Calculated properties

compound, space group, theory, result, experiment
Pb5(PO4)3Cl, P63/m, DFT (LDA), atomic volume 14 Å³ per atom, volume 15.09 Å³/atom (diffraction)
shandite-type Co3Sn2S2, -, B3LYP, a 5.614 Å; unit-cell parameter c 13.535 Å, "a = 5.367, c = 13.17 Å (powder XRD)"